GaN5O14 (I-4): calculated and measured properties

Lattice constant a
- calculated, r²SCAN+D3(BJ): 9.183 Å
- measured: 9.277 Å (single crystal, 298 K, single-crystal X-ray diffraction)

Lattice constant c
- calculated, r²SCAN+D3(BJ): 5.75 Å
- measured: 6.115 Å (single crystal, 298 K, single-crystal X-ray diffraction)